First-principles data

N<sub>4</sub>Nb<sub>2</sub>RuZr [P-6m2, No. 187] / PBEsol / density 8.501 g/cm³ / mean nearest-neighbour distance 2.184 Å / a 3.033 Å / c-axis length 10.64 Å / ⟨d<sub>NN</sub>⟩ (Ru site, 6-fold coordination) 2.185 Å
AgLaSb<sub>2</sub> [P4/nmm, No. 129], under an applied pressure of 2 GPa / PBEsol / compression modulus 79 GPa; vs lab value: AgLaSb2 (tetragonal ZrCuSiAs-type, P4/nmm): bulk modulus 67.5 GPa (powder, 300 K, synchrotron XRD under pressure)
CrB-type CaSi [Cmcm] / optB86b-vdW / mean density of states in a window of roughly ±0.2 eV centred on E<sub>F</sub> 0.446 states/eV per atom / ⟨v<sub>F</sub>⟩ 3.682 10⁵ m/s
ordered K<sub>0.5</sub>Na<sub>0.5</sub>Br [P4/mmm, No. 123] / PBEsol / modulus of rigidity (Hill average) 9.43 GPa / VRH Young's modulus 24.07 GPa / maximum phonon frequency at Γ (simulation cell) 159.3 cm⁻¹ / alloy formation enthalpy from the Fm-3m parent compounds NaBr and KBr 37.21 meV/atom / Poisson's ratio from the Hill-averaged bulk and shear moduli 0.276 / speed of sound (longitudinal, polycrystalline) 3.207 km/s
alpha-NiS [P63/mmc] / PET-OMat-S (machine-learned potential) / c<sub>44</sub> 9.32 GPa / Poisson's ratio from the Hill-averaged bulk and shear moduli 0.435 / speed of sound (longitudinal, polycrystalline) 5.197 km/s / shear sound speed (polycrystalline) 1.760 km/s / θ<sub>D</sub> from the mean sound velocity 251.4 K; vs lab value: Debye temperature 373 K (calorimetric, low-temperature heat capacity)
rock salt niobium(IV) carbide [Fm-3m, No. 225] / PBEsol / mean density of states in a window of roughly ±0.4 eV centred on E<sub>F</sub> 0.360 states/eV per atom / ħω_p (directional average) 7.573 eV / product of resistivity and electron mean free path, averaged over directions 7.101 10⁻¹⁶ Ω m²
AlB2-type HfB2 [P6/mmm] / PET-OMAD-S (machine-learned potential) / modulus of rigidity (Hill average) 207.8 GPa / VRH Young's modulus 477.1 GPa / c<sub>11</sub> 538.1 GPa / c<sub>12</sub> 47.72 GPa / c<sub>13</sub> 127.1 GPa / c<sub>33</sub> 364.3 GPa; vs lab value: shear modulus 228 GPa, Young's modulus 500 GPa (AlB2 type)
antifluorite disodium selenide, under biaxial strain of +1% in the (111) plane / PBEsol / calculated E<sub>g</sub>^dir 1.944 eV
B3 beryllium monosulfide, ε = +1% along [110], all other strain components zero / GW (G0W0@LDA) / calculated E<sub>g</sub>^dir 7.263 eV
AlGa<sub>2</sub>N<sub>3</sub> [I-4m2, No. 119] / PET-OMAD-S (machine-learned potential) / c<sub>44</sub> 145.3 GPa / Poisson's ratio from the Hill-averaged bulk and shear moduli 0.264 / empirical Vickers hardness estimate 15.66 GPa / speed of sound (longitudinal, polycrystalline) 7.885 km/s / shear sound speed (polycrystalline) 4.463 km/s / θ<sub>D</sub> from the mean sound velocity 662.8 K
CuSn3 [P4/mmm] / r2SCAN / mean density of states in a window of roughly ±0.2 eV centred on E<sub>F</sub> 0.437 states/eV per atom
PbS [P63/mmc] / r2SCAN (remark: doubtful: it includes the strain energy of another functional's geometry) / energy difference ΔE vs. the rock salt (B1) structure 66.21 meV/atom
α-titanium [P6<sub>3</sub>/mmc, No. 194], under biaxial strain of -0.8% in the (0001) plane / r2SCAN / lowest optical phonon frequency at Γ (imaginary shown as negative) 145.8 cm⁻¹ / phonon-limited basal-plane resistivity at 300 K 44.57 μΩ-cm / phonon contribution to the c-axis resistivity at 300 K 42.27 μΩ-cm / electron-phonon coupling strength λ 0.522 / electronic MFP λ<sub>e</sub> (T = 300 K) 3.087 nm; vs lab value: unstrained Ti (P63/mmc): resistivity 45.35 μΩ cm (single crystal, in the basal plane, 273 K), electron–phonon coupling constant 0.38 (empirical, from tunnelling, Tc and specific heat); unstrained Ti (hexagonal, P63/mmc): resistivity 48 μΩ cm (single crystal, along c, 298 K)
BGaPSb [P3m1, No. 156], under biaxial strain of +3% in the (0001) plane / PBEsol+D3(BJ) / hole eff. mass (directional harmonic avg.) 0.215 mₑ
SiSn [P63mc] / GFN1-xTB (tight binding) / atomic volume 27.5 Å³ per atom
zinc-blende ZnSe [F-43m], +0.8% biaxial strain in the (001) plane / PBE (remark: without LO-TO splitting) / highest Γ-point phonon frequency 211 cm⁻¹; vs lab value: unstrained ZnSe (zinc blende, F-43m): highest zone-centre phonon 205 cm⁻¹ (powder, 300 K, Raman scattering)
TiS<sub>2</sub> (titanium disulphide) [I4<sub>1</sub>/amd, No. 141] / r2SCAN / density 3.089 g/cm³ / mean nearest-neighbour distance 2.387 Å / a 4.829 Å / c-axis length 10.33 Å / ⟨d<sub>NN</sub>⟩ (S site, 3-fold coordination) 2.411 Å; vs lab value: TiS2 (CdI2 type, P-3m1): density 3.242 g/cm³ (single crystal, measured density)
Sr2ZnN2 [I4/mmm], at 5 GPa / PBEsol / a 3.740 Å / c-axis length 12.52 Å / density 5.095 g/cm³ / mean nearest-neighbour distance 2.078 Å / shortest Sr–neighbor distance in the first coordination shell 2.486 Å / maximum distance from Sr to its first-shell neighbors 2.649 Å; vs lab value: Sr2ZnN2 (I4/mmm) at ambient pressure: a = 3.857, c = 12.935 Å (diffraction)
gray tin (elemental tin), under biaxial strain of +1.5% in the (110) plane / PBE / calculated VBM–CBM gap 0.00 eV; vs lab value: unstrained Sn (Fd-3m): band gap 0 eV (at an unstated temperature)
chalcopyrite AGS [I-42d, No. 122] / PBEsol (remark: without LO-TO splitting) / highest Γ-point phonon frequency 350 cm⁻¹; vs lab value: highest zone-centre phonon 368.3 cm⁻¹ (E(TO) mode)
tetragonal lanthanum carbide [I4/mmm, No. 139] / PET-OMat-S (machine-learned potential) / compression modulus 90 GPa; vs lab value: bulk modulus 76.3 GPa (tetragonal CaC2-type, 300 K, synchrotron powder XRD in diamond anvil cell)
AlNi [R-3m, No. 166] / PET-OMAD-S (machine-learned potential) / atomic volume 12.2 Å³ per atom; vs lab value: AlNi (Pm-3m): volume 11.96 Å³/atom (diffraction)
ordered ZnS<sub>0.5</sub>Se<sub>0.5</sub> [P-4m2, No. 115] / r2SCAN+rVV10 / calculated VBM–CBM gap 2.16 eV
α-calcium metal / PBE / mean density of states in a window of roughly ±0.2 eV centred on E<sub>F</sub> 1.309 states/eV per atom / ⟨v<sub>F</sub>⟩ 3.841 10⁵ m/s / modulus of rigidity (Hill average) 7.87 GPa / VRH Young's modulus 20.51 GPa / c<sub>11</sub> 21.93 GPa / c<sub>12</sub> 14.99 GPa; vs lab value: shear modulus 8 GPa, Young's modulus 20.6 GPa, C11 22.8 GPa (single crystal), C12 18.22 GPa (inelastic neutron scattering)
rock-salt PbSe [Fm-3m], +1.5% biaxial strain in the (001) plane / LDA (remark: doubtful: the gap is so narrow that the bands may be inverted) / hole eff. mass (directional harmonic avg.) 0.102 mₑ; vs lab value: unstrained PbSe (halite, Fm-3m): hole mass 0.34 m_e
SnTa<sub>3</sub> [Pm-3n, No. 223] / PET-OMAD-S (machine-learned potential) / atomic volume 18.1 Å³ per atom; vs lab value: volume 18.36 Å³/atom (diffraction)
NiAs-type magnesium selenide [P6<sub>3</sub>/mmc, No. 194] / PBEsol / calculated E<sub>g</sub>^dir 2.365 eV; vs lab value: MgSe (zinc blende, F-43m): band gap 4.05 eV (300 K)
ordered Hf<sub>0.5</sub>Zr<sub>0.5</sub>N [P-6m2, No. 187] / r2SCAN / lowest optical phonon frequency at Γ (imaginary shown as negative) 151.0 cm⁻¹ / phonon-limited basal-plane resistivity at 300 K 37.62 μΩ-cm / phonon contribution to the c-axis resistivity at 300 K 10.23 μΩ-cm / electron-phonon coupling strength λ 0.421 / electronic MFP λ<sub>e</sub> (T = 300 K) 7.784 nm
GeSiC2 [P-4m2], -0.5% uniaxial strain along [001] / revPBE+D3(BJ) / electron effective mass 0.29 mₑ
AlB2-type vanadium diboride [P6/mmm, No. 191] / r2SCAN / E<sub>f</sub> -0.75 eV/atom; vs lab value: formation enthalpy -203.67 kJ/mol (298 K)
hcp yttrium [P6<sub>3</sub>/mmc, No. 194], under biaxial strain of +1.5% in the (0001) plane, other dimensions fixed / AM05 / mean density of states in a window of roughly ±0.2 eV centred on E<sub>F</sub> 1.925 states/eV per atom / ⟨v<sub>F</sub>⟩ 2.683 10⁵ m/s / strain-induced change in total energy 4.155 meV/atom / average in-plane stress (tensile positive) 1.467 GPa
WSiC2 [P-4m2] / SevenNet-0 (machine-learned potential) / lowest optical phonon frequency at Γ (imaginary shown as negative) 154.1 cm⁻¹